DFT results

As measured, unstrained CuGaO2 (Pna21) has a band gap of 1.47 eV (powder, diffuse reflectance absorption edge). At the r2SCAN50 level, delafossite CuGaO2 (R-3m) (+0.5% biaxial strain in the (10-10) plane) shows a theoretical minimum direct band gap of 7.606 eV.
At the HISS+SOC level, Cu2HgTiSSe3 (Cm) ([001], [010] shear strain component = +1.5%) shows a theoretical minimum direct band gap of 1.715 eV, an energy difference ΔE with respect to the unstrained lattice of 0.330 meV atom⁻¹ and a shear stress of 0.310 GPa.
At the RS-DDH level, Rb2LiIrBr6 (P-3m1) ((11-20)-plane biaxial strain: +1.2%) shows a theoretical minimum direct band gap of 4.330 eV.
At the GLLB-SC level, SnSi3 (P-4m2) (pressure: 0.5 GPa) shows a theoretical minimum direct band gap of 0.765 eV.
According to HSE06, AsSb3STe5 (R3m) has a theoretical minimum direct band gap of 0.628 eV and a reciprocal of the direction-averaged inverse hole effective mass of 0.157 m_e.
At the WC level, delafossite AgAlO2 (R-3m) (-2.25% uniaxial strain along [1-100]) shows a theoretical minimum direct band gap of 2.773 eV.
At the HISS level, wolframite InTaO4 (P2/c) (-0.5% uniaxial strain along [010]) shows a theoretical minimum direct band gap of 6.381 eV.
According to mBJ, Al5N2P2As (Imm2) (at the lattice parameters of Ga5N2P2As) has a theoretical minimum direct band gap of 2.101 eV.
According to revPBE0, BeZnGe2N4 (I-4) has a theoretical minimum direct band gap of 4.523 eV.
According to HSE06, Al5P4Sb (R3m) ((0001)-plane biaxial strain: +0.5%) has a theoretical minimum direct band gap of 1.383 eV.
According to HSE06+D3, HfS2 (hafnium disulphide) (R-3m) (ε_[0001] = +0.5%, uniaxial) has a theoretical minimum direct band gap of 2.955 eV, an energy difference ΔE with respect to the unstrained lattice of -0.028 meV atom⁻¹ and a uniaxial tensile stress (negative in compression) of 0.101 GPa.
Experiment gives unstrained V2O5 (Pmmn) a smallest direct gap of 2.3 eV (powder, diffuse reflectance). According to PBE0, orthorhombic vanadia (Pmmn) (ε_[010] = +4.5%, uniaxial) has a theoretical minimum direct band gap of 4.412 eV.
In the lab, unstrained ZnO (P63mc) shows a band gap of 3.37 eV (powder, 10 K, photoluminescence). According to DD-PBE0, zincite (zinc(II) oxide) ([0001], [11-20] shear strain component = +4.5%) has a theoretical minimum direct band gap of 2.374 eV.
According to HSEsol, BaCO3 (barium carbonate) (R3m) ((0001)-plane biaxial strain: +1%) has a theoretical minimum direct band gap of 6.597 eV, an energy difference ΔE with respect to the unstrained lattice of 0.891 meV atom⁻¹ and a mean in-plane stress σ_∥ (positive = tensile) of 1.052 GPa.
At the GW (G₀W₀@r2SCAN) level, Na2PbOTe (P4/mmm) shows a theoretical minimum direct band gap of 0.391 eV and a median of the optical transition energies of 2.606 eV.
According to r2SCAN, CdSiN2 (I-42d) ((001)-plane biaxial strain: -2.4%) has a theoretical minimum direct band gap of 2.831 eV.
According to HSE06, K2CdSiSe4 (I-42m) has a theoretical minimum direct band gap of 3.401 eV.
According to PBEsol+D3(BJ)-ATM, RbK2P (Fm-3m) has a theoretical minimum direct band gap of 1.434 eV.
In experiments on SrZnO2 (Pnma), the band gap is 3.95 eV (nanostructure, optical absorption edge). At the DD-RSH-CAM level, SrZnO2 (strontium zinc oxide) (R-3m) (pressure: 6 GPa) shows a theoretical minimum direct band gap of 6.249 eV.
According to HSE06, CdAlSbS (R3m) has a theoretical minimum direct band gap of 1.027 eV.
At the r2SCAN+D4 level, In5Al2P4As3 (R3m) (+1.6% biaxial strain in the (0001) plane) shows a theoretical minimum direct band gap of 0.971 eV.
At the HISS level, B7NAs6 (R3) shows a theoretical minimum direct band gap of 3.634 eV.
At the HSE06 level, ScSbS2 (P1) (at the lattice parameters of ScBiS2) shows a theoretical minimum direct band gap of 1.966 eV.
According to HSE06, Ba4SbICl4 (Cm) (+0.5% uniaxial strain along [010]) has a theoretical minimum direct band gap of 2.326 eV.
At the HSE06 level, CoAsS (cobalt arsenic sulfide) (Pmn2_1) shows a theoretical minimum direct band gap of 1.751 eV.
According to r2SCANh, BaCa2P2 (P-3m1) (ε_[11-20] = -1.5%, uniaxial) has a theoretical minimum direct band gap of 2.285 eV, an energy difference ΔE with respect to the unstrained lattice of 1.239 meV atom⁻¹ and a uniaxial tensile stress (negative in compression) of -0.855 GPa.
According to HSE06, AlBN2 (R3m) (+3% (0001) biaxial strain, out-of-plane dimension fixed) has a theoretical minimum direct band gap of 5.319 eV.
At the HSE06 level, Ca4MgTe5 (R-3m) shows a theoretical minimum direct band gap of 3.198 eV and a reciprocal of the direction-averaged inverse hole effective mass of 0.375 m_e.
According to HSE06, MgMoN2 (P6_3/mmc) has a theoretical minimum direct band gap of 2.357 eV.
At the PBEsol level, Ba2SnO4 (barium orthostannate) (Pbam) (at the lattice parameters of Ba2PtO4) shows a theoretical minimum direct band gap of 2.634 eV.
In experiments on unstrained KTaO3 (Pm-3m), the smallest direct gap is 4.15 eV (295 K, spectroscopic ellipsometry). According to HSE06, perovskite potassium tantalum oxide (ε_[001] = +1.2%, uniaxial) has a theoretical minimum direct band gap of 4.188 eV.
According to HSE06, MgHgZn2Te4 (P3m1) (-3% biaxial strain in the (0001) plane) has a theoretical minimum direct band gap of 1.258 eV, an energy difference ΔE with respect to the unstrained lattice of 15.32 meV atom⁻¹ and a mean in-plane stress σ_∥ (positive = tensile) of -2.665 GPa.